With WC, we obtain for the hexagonal Mg3Y3CuGe2(10-10) surface (space group P-62m) (6.2 Å slab) (remark: doubtful: it includes the strain energy of another functional's geometry) a γ_surf of 1.45 J m-2. Calculations on a neutral Ni vacancy in Sr2NiCuSb2 (space group P-6m2) (24-atom cell) with r2SCAN meta-GGA yield a mean outward NN displacement Δr around the defect of 0.104 angstrom and a maximum host-atom displacement Δr_max of 0.104 angstrom. Calculations on cubic Fe13Si3 (space group Pm-3m) with SOGGA11 yield a density of states within about 0.4 eV of the Fermi energy of 1.060 states/eV per atom, a spin polarization near the Fermi level of 28.31 % and a largest atomic spin magnetic moment of 2.328 Bohr magnetons. Calculations on the triclinic CsInBr3(110) surface (space group P-1) (8.4 Å slab) with r2SCAN meta-GGA yield a mean nearest-neighbour (NN) spacing of 2.822 angstrom, a film thickness t from the outermost nuclear positions of 6.639 angstrom and a shortest interatomic contact of 2.577 angstrom. Calculations on a (101) film of Ti4SiBi2 (about 9 Å thick (on the ordered crystal's own axes), with Hf for the outermost Ti) with HSEsol yield a density of states within about 0.2 eV of the Fermi energy of 0.645 states/eV per atom. With DFT (PBEsol), we obtain for the Mn_Fe defect in tetragonal KFeO2 (space group I-42d) (substitution level 1/8) a total spin magnetic moment of the cell of 1 Bohr magnetons and a largest atomic spin magnetic moment of 3.266 Bohr magnetons. Calculations on the P_Sb defect in orthorhombic AgSbS2 (space group Pnma) (substitution level 1/8) with r²SCAN50+SOC yield a theoretical largest energy gap near the Fermi level of 4.094 eV and a theoretical energy gap between occupied and unoccupied states of 4.094 eV. As measured, undoped AgSbS2 (miargyrite, monoclinic, Cc) has a band gap of 1.72 eV (powder, diffuse reflectance spectroscopy). With HISS, we obtain for orthorhombic V3RuRh4 (space group Amm2) (remark: doubtful: the cells may be in different spin or electronic states, so their differences needn't come from the stated change) a density of states within about 0.4 eV of the Fermi energy of 0.522 states/eV per atom. Calculations on the V_Pt^× defect in a sheet of AcPtI (24-atom supercell, elemental reference states) with HSE06 hybrid DFT (remark: doubtful: it includes the strain energy of another functional's geometry) yield a formation energy of 1.61 eV. With HSE06 hybrid DFT, we obtain for the hexagonal Ni2Sn3(0001) surface (space group P6_3/mmc) (12.4 Å slab) (remark: doubtful) a work function φ of 3.92 eV. Calculations on the (100) surface of NaO2Cl (space group C2/c) (8.7 Å film) with HSE06 hybrid DFT yield a mean nearest-neighbour (NN) spacing of 1.757 angstrom, a film thickness t from the outermost nuclear positions of 7.232 angstrom and a shortest interatomic contact of 1.550 angstrom. With AM05, we obtain for the V_Y^× defect in tetragonal YCoAl5 (space group P4/mmm) (supercell of 28 atoms) a density of states within about 0.4 eV of the Fermi energy of 0.377 states/eV per atom. Calculations on Pd2Bi (space group P-62m) with PET-MAD-S 1.6 (machine-learned potential) yield a bulk elastic modulus of 111 GPa. With r²SCAN+rVV10, we obtain for SrMg2CrN4 (space group Pmn21) (remark: doubtful) an average electron effective mass of 2.50 m_e. Calculations on the (10-10) surface of Rb2NaIrBr6 (space group P-3m1) (19.1 Å film) with vdW-DF yield a CBM depth below vacuum of 2.83 eV. With PET-OMAD-S (machine-learned potential), we obtain for monoclinic CaNb11Au4 (space group Cc) (dopants on mutually distant sites) a pair interaction energy (negative = attractive) of -0.039 eV.